Simulation summary

* GaAl4Sb5 (space group Imm2), (010) surface: r²SCAN surface energy γ 0.6 J m⁻²
* zinc telluride (ZnTe): AFQMC on cohesion (with the RPA's size correction) AFQMC cohesive energy 2.47 eV atom⁻¹, ratio of the correlation contribution to the total cohesive energy 45.7 %; vs expt.: cohesive energy = 2.4 eV per atom
* Fe2Ni3 (space group P4/mmm): r²SCAN net spin moment 1.6 μ_B/atom; vs expt.: Fe0.4Ni0.6 (alloy, Fm-3m): saturation moment per atom = 1.5 μB (magnetisation)
* Ga2Si2O7 (space group P-1): r²SCAN density 4.22 g/cm3, energy above the lowest-energy combination of other phases 32 meV per atom, cohesive energy E_c 5.74 eV atom⁻¹
* tetradymite (Bi2Te2S) (space group R-3m): rev-vdW-DF2 density 7.36 g/cm3, energy above the lowest-energy combination of other phases -14 meV per atom; vs expt.: density = 7.3 g/cm³ (tetradymite, natural mineral)
* Mg3FeO4 (space group C2/m), start: HSE06: spin-polarised G₀W₀@HSE06 (with r²SCAN+U's spin-orbit coupling added) fundamental gap from one-shot GW on top of HSE06 including spin–orbit effects 3.81 eV, CBM spin splitting (G0W0+SOC, HSE06 starting point) 0.00 eV, HSE06+G0W0+SOC energy of the lowest empty d level relative to the conduction band minimum 0.23 eV
* TiVCu (space group P4/nmm): r²SCAN G-modulus 62 GPa, elastic modulus 160 GPa
* Ca2Pd3Cu(11-23) surface (space group R-3m): r²SCAN E_vac − E_F 3.4 eV
* K3Cu3P2 (space group R-3m): r²SCAN+rVV10 net spin moment 0.0 μ_B/atom
* SrCa2P2 (space group P-3m1): r²SCAN+rVV10 formation enthalpy -1.4 eV atom⁻¹
* monoclinic aluminum niobate (space group C2/m): derived from r²SCAN and from AFQMC on cohesion (with the RPA's size correction) AFQMC cohesive energy density 0.567 eV/Å³
* Fe2Si3 (space group P-3m1): r²SCAN formation enthalpy -0.2 eV atom⁻¹
* SbAsSe3 (space group Pnma), light: sun, lifetime: 1, gap: HSE06, bands: semilocal: HSE06, with r²SCAN's spin-orbit correction calculated bandgap of the PV cell absorber 0.94 eV
* Ta2Fe3Ge (space group P63/mmc): r²SCAN maximum local magnetic moment 2.28 μB, saturation magnetic polarisation J_s 0.00 T, spin polarization ratio at the Fermi energy (absolute value) 0.00 %, energy change from FM to the most stable non-FM ordering -17 meV per magnetic atom
* Ni2Ge (space group Pnma), (210) surface, no spin: r²SCAN surface energy γ 1.5 J m⁻²
* La3PI3 (space group I4132): r²SCAN+rVV10 density 5.68 g/cm3, energy above the lowest-energy combination of other phases -8 meV per atom, cohesive energy E_c 4.64 eV atom⁻¹, total density of states (TDOS) at E_F 0.59 per eV per atom
* K2TeS4 (space group C2/m): HSE06 calculated smallest direct band-gap energy E_g,dir 2.45 eV, calculated E_g^SOC 2.35 eV
* Ca4NH5 (space group P-3m1): r²SCAN+rVV10 average volume per atom 15 Å3/atom
* Cu4MnSe4 (space group P-43m): r²SCAN net spin moment 0.0 μ_B/atom
* Bi2O2(SO4) (space group C2/c), (101)-oriented surface: r²SCAN+rVV10 surface energy γ 0.7 J m⁻²
* CsYBeTe3 (space group Cmcm): DD-r²SCANH with spin-orbit coupling calculated E_g 2.3 eV
* LiLa2FeO6 (space group R-3): HSE06 maximum local magnetic moment 2.61 μB, saturation magnetic polarisation J_s 0.00 T, energy change from FM to the most stable non-FM ordering -9 meV per magnetic atom
* BaSrEuBiO6 (space group P-1): r²SCAN average volume per atom 16 Å3/atom
* LiZn2GaSe4 (space group I-42m): r²SCAN G-modulus 25 GPa, elastic modulus 65 GPa
* Magnéli phase V6O11: HSE06 average volume per atom 10 Å3/atom; vs expt.: volume = 10.00 Å³/atom (diffraction)
* TaNbO4 (space group C2/m), (001) surface: r²SCAN ionisation energy 5.5 eV
* NaCaCl3 (space group R-3): diffusion Monte Carlo on cohesion (with LDA's fixed nodes, against r²SCAN+rVV10) DMC correction to the cohesive energy -0.12 eV atom⁻¹
* SiICl2 (space group P21/c): rev-vdW-DF2 formation enthalpy -0.9 eV atom⁻¹
* karrooite (magnesium dititanate): HSE06 Young's modulus calculated with HSE06 213 GPa, shear modulus (HSE06) 82 GPa, bulk modulus B 182.2 GPa; vs expt.: Young's modulus = 241 GPa (polycrystal), bulk modulus = 167 GPa (single crystal, high-pressure single-crystal X-ray diffraction to 8 GPa)
* Be4Te3Se (space group P-4m2): diffusion Monte Carlo on cohesion (with LDA's fixed nodes, against r²SCAN+rVV10) DMC correction to the cohesive energy -0.23 eV atom⁻¹
* CuV4O11 (space group Cm): HSE06 average volume per atom 12 Å3/atom
* NbFeSi (space group Pnma): r²SCAN bulk modulus K 183 GPa